First-principles data

Compound; Symmetry; Case; experimental value; Method; Remark; Result
Zn2CdSe3; No. 156; +1.5% uniaxial strain along [11-20], other dimensions held; -; PBE0@PBE; -; calculated band-gap energy 2.36 eV
W6Ta; No. 139; -0.75% biaxial strain in the (001) plane; -; PBE; -; "ΔE vs. the undeformed cell 3.161 meV/atom; average in-plane stress (tensile positive) -4.133 GPa"
AlGa5As6; No. 146; +1.2% biaxial strain in the (0001) plane; -; r2SCAN; -; cell volume per atom 23.2 A^3/atom
In2ScYN4; No. 166; -; -; r2SCAN; doubtful; average electron effective mass 0.22 mₑ
antifluorite K2Te; -; +4.5% shear strain between [001] and [110]; -; AM05; -; average electron effective mass 0.31 mₑ
antiferrodistortive TiSrO3; -; -; band gap 3.26 eV (perovskite, single crystal, 3 K, optical absorption); PBE; -; calculated smallest valence-to-conduction band gap at the same k-point 2.017 eV
Ga2ZnO4 spinel; -; -; -; PBEsol; -; cell volume per atom 10.4 A^3/atom
TaVO4; No. 119; no spin; -; r2SCAN; -; density of states within about 0.4 eV of the Fermi energy 0.492 states/eV per atom
GaSe; -; freestanding sheet; -; LDA; -; conduction band minimum below the vacuum level 3.77 eV
Ga4Co9Nd; No. 140; -; -; PBE; -; "cell parameter a 7.978 angstrom; cell length c 11.73 angstrom"
PbLi2; No. 227; on the lattice of Ga2Pb; -; PBE; without LO-TO splitting; ω_max(Γ) 396 1/cm
ordered Hf0.25Zr0.5Ti0.25O2; No. 21; -3% biaxial strain in the (001) plane; -; LDA; -; "ΔE vs. the undeformed cell 14.36 meV/atom; average in-plane stress (tensile positive) -5.707 GPa"
MoTiN; No. 119; +2% uniaxial strain along [001]; -; PBEsol; -; cell volume per atom 11.8 A^3/atom
ordered Sn0.5625Si0.4375; No. 35; -1.6% biaxial strain in the (001) plane; -; MACE-MPA-0 (machine-learned potential); -; cell volume per atom 27.8 A^3/atom
La3Mg; No. 221; -; -; PBE; -; density of states within about 0.2 eV of the Fermi energy 1.318 states/eV per atom
MoTa; No. 65; +1.2% shear strain between [100] and [010]; -; PET-MAD-S 1.6 (machine-learned potential); -; minimum optical phonon frequency ω_min at the Γ point (imaginary modes negative) 143.3 1/cm
ordered Si0.5Ge0.5; No. 44; -; -; MS2; doubtful: it includes the strain energy of another functional's geometry; enthalpy of formation 0.03 eV/atom
ordered HgSe0.4Te0.6; No. 160; +3% biaxial strain in the (001) plane; -; r2SCAN; doubtful: the gap is so narrow that the bands may be crossed or inverted; calculated smallest valence-to-conduction band gap at the same k-point 0.052 eV
anatase-type SnO2; -; -; SnO2 (P42/mnm): electronic permittivity 4.1 (approximate value), refractive index 1.997 (at 589 nm); PBEsol; -; "minimum optical phonon frequency ω_min at the Γ point (imaginary modes negative) 142.7 1/cm; average electronic part of the relative permittivity 4.183; orientationally averaged refractive index in the long-wavelength limit 2.045"
bcc In; -; -; In (I4/mmm): Poisson's ratio 0.45 (298 K); PBE; -; νH 0.455
Al5Co2; No. 12; +2.4% biaxial strain in the (100) plane; unstrained Al5Co2 (P63/mmc): volume 13.67 Å³/atom (diffraction); LDA; -; cell volume per atom 13.5 A^3/atom
NbTiCa2O6; No. 123; -; -; SevenNet-0 (machine-learned potential); -; minimum optical phonon frequency ω_min at the Γ point (imaginary modes negative) -202.5 1/cm
ordered In0.5Ga0.5VO4; No. 164; -; -; PBE+U; -; enthalpy of formation -2.16 eV/atom
M-type TaLuO4; -; -; -; MACE-MPA-0 (machine-learned potential); -; enthalpy of formation -3.46 eV/atom